Simulation summary

BSi$_{2}$P (space group I-42d, no. 122) (at 8 GPa) was studied in PET-OMAD-S (machine-learned potential), where its mean κ$_{lat}$ (T = 300 K) equals 125.5 W/(m·K), its lattice contribution to the thermal conductivity normal to the c axis at room temperature equals 128.2 W/(m·K), its phonon thermal conductivity along the c-axis at room temperature equals 120.1 W/(m·K) and its direction-averaged lattice contribution to the thermal conductivity at room temperature with every element isotopically pure equals 134.8 W/(m·K).
CdMg3STe3 (space group R3m) was studied in r2SCAN+rVV10, where its ΔE$_{f}$ equals -1.0 eV/atom.
Na$_{4}$Cd$_{2}$S$_{2}$TeSe (space group Cm, no. 8) was studied in LDA, where its electron band mass equals 0.11 mₑ.
Within GGA-PBEsol, Ti$_{4}$CO (space group P2/m, no. 10) (fixed Zr$_{4}$CO cell) (remark: without LO-TO splitting) is found to have a highest Γ-point phonon frequency of 584 cm-1.
Within r²SCAN, Mn4Fe3Ni (space group P4/mmm) (remark: doubtful: the cells may be in different spin or electronic states, so their differences needn't come from the stated change) is found to have a c-axis lattice parameter of 12.15 angstrom and an average nearest-neighbor distance at the 8-coordinate Fe site of 2.524 angstrom.
Cu2CoSnSe4 (space group I-42m) was studied in GGA-PBEsol, where its maximum local spin moment equals 1.787 μB.
TaNi (space group P4/mmm, no. 123) was studied in r2SCAN+rVV10, where its calculated band-gap energy equals 0.0 eV.
Within HSE, ordered In$_{0.8}$Ga$_{0.2}$N (space group I-4, no. 82) is found to have an electron band mass of 0.08 mₑ.
ordered Sn$_{0.4}$Ge$_{0.6}$ (space group Imma, no. 74) was studied in LDA, where its ΔE$_{f}$ equals 0.1 eV/atom.
Within LDA, ordered BaTe$_{0.75}$S$_{0.25}$ (space group Pm-3m, no. 221) (remark: doubtful: it includes the strain energy of another functional's geometry) is found to have a ΔE$_{f}$ of -1.8 eV/atom.
ZrGaSi$_{2}$ (space group I4/mmm, no. 139) was studied in PET-OMAD-S (machine-learned potential), where its ΔE$_{f}$ equals -0.4 eV/atom.
SnSi$_{5}$ (space group I-4m2, no. 119) was studied in r²SCAN (remark: doubtful: two programs disagree under PBEsol), where its phonon thermal conductivity along the c-axis at room temperature equals 31.91 W/(m·K).
ZnMg2 (space group I4/mcm) was studied in HSE12s+SOC, where its calculated band-gap energy equals 0.0 eV.
Within LDA, MoPt$_{2}$Co (space group P4/mmm, no. 123) is found to have a magnetic moment of 0.5 μ_B/atom.
Within GGA-PBEsol, CsLiTa$_{2}$O$_{6}$ (space group Pmm2, no. 25) (remark: doubtful) is found to have a Debye temperature Θ$_{D}$ from the average sound velocity of 426.1 K.
Within MACE-MPA-0 (machine-learned potential), TaVPd2Al2 (space group P-4m2) is found to have an isotropic shear modulus μ (Hill approximation) of 26.48 GPa, a Young's modulus (Voigt–Reuss–Hill average) of 73.81 GPa, an elastic stiffness coefficient c$_{11}$ of 157.1 GPa, an elastic stiffness coefficient c$_{12}$ of 91.31 GPa, an elastic stiffness coefficient c$_{13}$ of 96.07 GPa and an elastic stiffness coefficient c$_{33}$ of 157.7 GPa.
Within r²SCAN, 2H-ScCuO$_{2}$ (space group P6$_{3}$/mmc, no. 194) is found to have a lattice parameter a of 3.216 angstrom, a c-axis lattice parameter of 11.35 angstrom, a mass per unit volume of 4.589 g/cc, a mean nearest-neighbour distance of 1.895 angstrom, a distance from oxygen to the closest atom in its first coordination shell of 1.821 angstrom and a longest O bond length in the first coordination shell of 1.821 angstrom. When it is measured, a = 3.216, c = 11.407 Å (100 K, diffraction).
Within r²SCAN, ordered TiGe$_{0.25}$Si$_{1.75}$ (space group P4mm, no. 99) (fixed W$_{4}$GeSi$_{7}$ cell) is found to have an electronic DOS in a window of about ±0.4 eV centered on the Fermi energy of 0.789 states/eV per atom.
Zr2IrNi3 (space group R-3m) was studied in GGA-PBEsol, where its lowest zone-center optical phonon frequency (negative if imaginary) equals 52.89 cm-1.
Within GGA-PBEsol, Mn$_{4}$Rh$_{4}$Bi$_{3}$Sb (space group P-43m, no. 215) is found to have a magnetic moment of 1.1 μ_B/atom.
Within GGA-PBEsol, Al$_{2}$NP (space group Pmm2, no. 25) is found to have a bulk elastic modulus of 100 GPa.
Al6Si5 (space group R-3c) was studied in r2SCAN+D3(BJ)-ATM, where its ΔE$_{f}$ equals 0.1 eV/atom.
Zn$_{7}$Al (space group P-6m2, no. 187) was studied in r²SCAN, where its electronic DOS in a window of about ±0.2 eV centered on the Fermi energy equals 0.184 states/eV per atom.
Ga2SnS (space group I-42d) was studied in HSE, where its calculated band-gap energy equals 0.8 eV.
Within GW (G0W0 from r2SCAN), Cs$_{3}$Bi$_{2}$Br$_{9}$ perovskite (-3% equibiaxial strain in (0001)) (remark: doubtful: the step to a band edge, which was taken from another method's bands, may not hold here) is found to have a calculated band-gap energy of 4.2 eV. In experiments on unstrained Cs3Bi2Br9 (layered vacancy-ordered triple perovskite, P-3m1), the optical gap is 2.58 eV (powder, 300 K, diffuse reflectance).
CsSiTe3 (space group P-1) was studied in GGA-PBEsol, where its electron band mass equals 0.45 mₑ.
Within r2SCAN+D3(BJ), ZrPt$_{2}$S$_{3}$Se$_{3}$ (space group Cm, no. 8) is found to have a V/N of 21 Å^3/atom.
Cd$_{2}$HgZnSe$_{4}$ (space group Pmm2, no. 25) was studied in OFR2, where its directionally averaged hole effective mass (harmonic mean) equals 0.130 mₑ.
Within r2SCAN+D4, SrZn$_{2}$Cl$_{5}$F (space group Cm, no. 8) (remark: doubtful: the cell and its end members may not have kept one structure) is found to have an enthalpy of mixing ΔH$_{mix}$ from the C2/m end members SrZn$_{2}$F$_{6}$ and SrZn$_{2}$Cl$_{6}$ of 35.98 meV/atom.
Within r²SCAN, Hf4N (space group Cmmm) is found to have a ΔE$_{f}$ of -0.8 eV/atom.
Within PET-OMat-S (machine-learned potential), NbZnPt$_{2}$ (space group P4/mmm, no. 123) is found to have a ΔE$_{f}$ of -0.4 eV/atom.
Within HISS, Co2PdPt5 (space group I4/mmm) (-1.2% uniaxial strain along [001]) is found to have a V/N of 15 Å^3/atom.